DFT results

At the revPBE level, FeMg3Si2O8 (Pmc21) shows a maximum site-projected spin moment of 3.636 μB. At the SCAN level, Cu2NiIr2Ru3 (C222) (remark: doubtful: it includes the strain energy of another functional's geometry) shows an E_form of 0.2 eV per atom. At the DFT-LDA level, ordered In0.5Ga0.5Se (R3m) (remark: without LO-TO splitting) shows a highest optical phonon frequency at Γ of 271 1/cm. At the PBE+D3(BJ) level, AuLi3 (Fm-3m) shows a DOS within ~0.2 eV of E_F of 0.327 states/eV per atom and an average electron speed at the Fermi level of 7.195 10⁵ m/s. According to PBE+U, CrCoCa3O6 (R-3c) has a maximum site-projected spin moment of 2.930 μB. According to AM05, MnP-type NiGe (+1.5% biaxial strain in (001), no Poisson relaxation) has a DOS within ~0.2 eV of E_F of 0.310 states/eV per atom. Measurements on ScGdS3 (Pnma) find a = 7.036, b = 9.457, c = 6.383 Å (diffraction, on the paper's own axes). According to PBE+U, ScGdS3 (Pnma) has a cell parameter a of 7.079 angstrom, a lattice constant b of 9.558 angstrom and a unit-cell parameter c of 6.437 angstrom. According to PBE0@PBE, SnSiO4 (Cmmm) (-0.8% uniaxial strain along [100]) has a calculated bandgap energy of 4.8 eV. According to MACE-MPA-0 (machine-learned potential), ordered SnSe0.5Te0.5 (Cm) (-0.75% [001] uniaxial strain) has a strain energy per atom of 0.172 meV/atom and a uniaxial stress (+ tensile, − compressive) of -0.240 GPa. According to r²SCAN+D3(BJ), AlB7Sb8 (Pmm2) has a calculated bandgap energy of 0.2 eV. At the GFN1-xTB (tight binding) level, YIn5N6 (P31m) (remark: without LO-TO splitting) shows a highest optical phonon frequency at Γ of 544 1/cm. At the TPSS level, InGa2Al3As6 (Pm) shows a calculated bandgap energy of 1.2 eV. According to DFT (PBE), ordered Mg0.5Zn0.5F2 (Cmmm) has a compression modulus of 96 GPa. At the GFN1-xTB (tight binding) level, ordered Si1.5Ge0.5C (P3m1) (under 3 GPa pressure) shows a DOS within ~0.4 eV of E_F of 0.279 states/eV per atom. According to DFT (PBEsol), ZrAl2CaO6 (R32) (under 3 GPa pressure) has a volume strain ε_V of -1.496 %. At the DFT (PBE) level, a sheet of GeBiSbTe4 (+4% uniaxial strain in its plane, at right angles to a shortest lattice vector) shows a valence band maximum below the vacuum level of 5.0 eV. At the rev-vdW-DF2 level, Sn2LiB4 (Amm2) (remark: doubtful) shows a DOS within ~0.2 eV of E_F of 0.318 states/eV per atom. According to RPBE, TaB (Fm-3m) has a DOS within ~0.2 eV of E_F of 0.190 states/eV per atom and an average electron speed at the Fermi level of 6.095 10⁵ m/s. At the MACE-MPA-0 (machine-learned potential) level, Ge2SnTiO6 (P4/mmm) shows a lowest ω_opt(Γ) (< 0 if imaginary) of -248.9 1/cm. At the PET-OMat-S (machine-learned potential) level, LuPtCd2 (P4/mmm) shows a volume per atom of 21 Å3/atom. According to PBE+D3(BJ), ZnBeSeTe (P3m1) (under biaxial strain of -0.75% in the (0001) plane) has a volume per atom of 22 Å3/atom. Experiment gives SrMg2 (P63/mmc) a volume of 31.40 Å³/atom (diffraction). According to DFT (PBEsol), C14 SrMg2 (P63/mmc) has a volume per atom of 30 Å3/atom. According to PET-OMat-S (machine-learned potential), CoFeB (Cm) has an E_form of -0.3 eV per atom. At the PW91+U level, an isolated sheet of NiBr2 shows a valence band maximum below the vacuum level of 7.0 eV. At the PET-OMat-S (machine-learned potential) level, NiPtFe2 (Pmmm) (under biaxial strain of +1.5% in the (010) plane) shows a strain energy per atom of 3.828 meV/atom and an average in-plane stress (tensile positive) of 3.079 GPa. At the rVV10 level, MgSiTe3 (Cm) (under 1.5 GPa pressure) shows a volume per atom of 30 Å3/atom. At the r2SCAN meta-GGA level, HgLiNa (P-6m2) (cell parameters taken from NaAuHg) shows a DOS within ~0.2 eV of E_F of 0.465 states/eV per atom and an average electron speed at the Fermi level of 7.493 10⁵ m/s. At the rigid-ion Morse (force field) level, Zr2TiSiO8 (I-4m2) shows a lowest ω_opt(Γ) (< 0 if imaginary) of 99.76 1/cm. According to DFT (PBEsol), CuAl3 (C2/m) has a speed of sound (shear waves, polycrystal) of 3.140 km s⁻¹ and a Debye temperature from elastic constants of 426.9 K. At the DFT (PBEsol) level, Zn4ZrSrSb4 (P2/m) (under biaxial strain of +3% in the (001) plane) shows a first-shell Sb bond distance (max.) of 3.170 angstrom. At the DFT (PBE) level, TiO (Pm-3m) shows a DOS within ~0.2 eV of E_F of 0.835 states/eV per atom. At the DFT (PBEsol) level, AgZr3 (Pm-3m) (-1.5% biaxial strain in (001), no Poisson relaxation) shows a DOS within ~0.2 eV of E_F of 1.254 states/eV per atom, an average electron speed at the Fermi level of 2.984 10⁵ m/s, a strain energy per atom of 7.018 meV/atom and an average in-plane stress (tensile positive) of -3.666 GPa.